{"compound": "tetragonal GaMg4Zn", "space_group": "P4/mmm, No. 123", "method": "DFT-r2SCAN", "remark": "metallic, and in good metals electrons carry most of the heat", "ratio of bulk modulus to shear modulus": 2.42, "speed of longitudinal sound waves [km s⁻¹]": 4.77, "v_t [km s⁻¹]": 2.46, "average elastic wave velocity v_m [km s⁻¹]": 2.75, "θ_D [K]": 304, "minimum lattice thermal conductivity [W m-1 K-1]": 0.74}
{"compound": "RuRh2Pt", "space_group": "I4/mmm", "method": "DFT-r2SCAN", "V/N [Å³ per atom]": 14.0}
{"compound": "orthorhombic IrSSb", "space_group": "Pca21, No. 29", "method": "DFT-r2SCAN", "b-axis hole mass m_h,b [mₑ]": 0.64, "a-axis hole mass m_h,a [mₑ]": 0.68, "hole effective mass along [001] [mₑ]": 0.88}
{"compound": "RbK2AgO", "space_group": "P4/mmm", "method": "r²SCAN+rVV10", "V/N [Å³ per atom]": 30.6}
{"compound": "hexagonal O9Sr3Te2", "space_group": "P63/mmc, No. 194", "method": "DFT-r2SCAN", "CBM effective mass [mₑ]": 0.45}
{"compound": "orthorhombic MoW3", "space_group": "Cmmm, No. 65", "method": "DFT-r2SCAN", "remark": "metallic, and in good metals electrons carry most of the heat", "ratio of bulk modulus to shear modulus": 2.02, "speed of longitudinal sound waves [km s⁻¹]": 5.50, "v_t [km s⁻¹]": 3.00, "average elastic wave velocity v_m [km s⁻¹]": 3.35, "θ_D [K]": 397, "minimum lattice thermal conductivity [W m-1 K-1]": 1.0}
{"compound": "monoclinic KMnF4·H2O", "space_group": "C2/c, No. 15", "method": "DFT-HSE06", "maximum absolute local magnetic moment on Mn (atomic-sphere integration) [Bohr magnetons]": 3.29}
{"compound": "MnFeCoSi", "space_group": "F-43m", "experimental value": "saturation moment per atom 0.925 μB (quaternary Heusler, Y-type (LiMgPdSn))", "method": "DFT-r2SCAN", "net spin moment [Bohr magnetons per atom]": 1.00}